Crystal & Space group & System & Method & Remark & Result & measured \\
\hline
ruthenium germanide RuGe & No. 221 & - & DFT (r2SCAN) & - & volume 13.6 Å³/atom & - \\
chromium germanide CrGe₂ & No. 139 & - & DFT-PBEsol & - & density of states within about 0.2 eV of the Fermi level 0.249 states/eV per atom; mean Fermi velocity 2.256 10⁵ m/s; shear modulus (Hill average) 127.4 GPa; Young's modulus (Hill average) 302.9 GPa; elastic constant C11 292.1 GPa; elastic constant C12 104.1 GPa & - \\
Nb2O5 & C2/m & +1.6% uniaxial strain along [100] & DFT (r2SCAN) & without LO-TO splitting & highest zone-center phonon frequency 967 cm-1 & unstrained Nb2O5 (N, C2/m): highest zone-centre phonon = 995 cm⁻¹ (298 K) \\
GePbSi₂C₃Sn & No. 8 & - & r²SCAN-L & - & density of states within about 0.2 eV of the Fermi level 0.071 states/eV per atom & - \\
CsNaS & P-6m2 & - & MS-B86bl & - & volume 34.4 Å³/atom & CsNaS (P4/nmm): volume = 30.43 Å³/atom (diffraction) \\
Cd₂Mg₂SeTe₃ & No. 156 & +3% shear, axes [1-100] and [11-20] & hybrid DFT (HSE06) & - & calculated smallest direct gap 1.950 eV & - \\
Co₂FeGa intermetallic & No. 123 & - & DFT-PBEsol & - & density of states within about 0.4 eV of the Fermi level 0.608 states/eV per atom; spin polarisation near the Fermi level -13.76 %; largest spin moment on one atom 2.762 μB & - \\
Al₃P₂As & No. 119 & under biaxial strain of +2% in the (001) plane & DFT (r2SCAN) & - & strain normal to the (001) plane -1.985 % & - \\
sodium thallium gallium selenide Na₂TlGaSe₆ & No. 8 & - & DFT-PBEsol & - & formation energy -0.40 eV/atom & - \\
RhAu₂Zn₄ intermetallic & No. 139 & - & DFT (r2SCAN) & - & density 11.23 g/cm³; mean distance to the nearest neighbour 2.673 Å; lattice constant a 5.567 Å; lattice constant c 7.235 Å; mean distance from the Au site to its 12 nearest neighbours 2.849 Å & - \\
potassium sodium barium bromide KNaBa₂Br₆ & No. 146 & under biaxial strain of -0.75% in the (0001) plane & optPBE-vdW & - & energy relative to the unstrained cell 0.294 meV/atom; mean in-plane stress, positive in tension -0.146 GPa & - \\
barium zinc gallium germanide BaZnGa₂Ge & No. 119 & - & DFT-PBEsol & - & formation energy -0.40 eV/atom & - \\
BaSr₂Cu₆Al₃ intermetallic & No. 12 & - & r²SCAN+D3(BJ)-ATM & - & volume 21.4 Å³/atom & - \\
CaCu₂Sn intermetallic & No. 166 & - & hybrid DFT (HSE06) & - & formation energy -0.30 eV/atom & - \\
titanium tungsten phosphide TiWP & No. 59 & - & HSE03 & - & calculated band gap 0.00 eV & - \\
Cs₂PbCl₂At₂ & No. 139 & - & hybrid DFT (HSE06) & - & calculated smallest direct gap 3.111 eV & - \\
magnesium cadmium zinc sulfide MgCdZn₂S₄ & No. 160 & -3.6% axial strain in the [11-20] direction & DFT (r2SCAN) & - & volume 21.4 Å³/atom & - \\
indium aluminum arsenide InAl₃As₄ & No. 139 & - & hybrid DFT (HSE06) & - & calculated band gap 0.00 eV & - \\
HfFeIrGa intermetallic & No. 216 & - & MACE-MPA-0 (machine-learned potential) & - & longitudinal speed of sound in a polycrystal 4.571 km/s; transverse speed of sound in a polycrystal 2.384 km/s; elastic Debye temperature 322.4 K & - \\
tungsten niobium carbide WNb₃C₃ & No. 160 & - & DFT-PBEsol & - & lowest optical phonon at the zone centre (negative if imaginary) 78.28 cm⁻¹; resistivity from phonons at 300 K (in the basal plane) 31.20 μΩ cm; resistivity from phonons at 300 K (along c) 49.20 μΩ cm; electron-phonon coupling constant λ 0.434; electrons' mean free path at 300 K 4.762 nm & - \\
CaLaPd intermetallic & No. 107 & - & WC & doubtful: it includes the strain energy of another functional's geometry & formation energy -0.44 eV/atom & - \\
lithium calcium silver chloride LiCa₂AgCl₆ & No. 146 & - & PBEsol+D3(BJ) & - & formation energy -2.13 eV/atom & - \\
HfSn4Se9Te & P3m1 & - & BEEF-vdW & - & density of states within about 0.4 eV of the Fermi level 0.117 states/eV per atom & - \\
copper gallium aluminum sulfide Cu₂GaAlS₄ & No. 121 & - & DFT (r2SCAN) & doubtful & lattice thermal conductivity along the c axis at 300 K 8.569 W/(m K) & - \\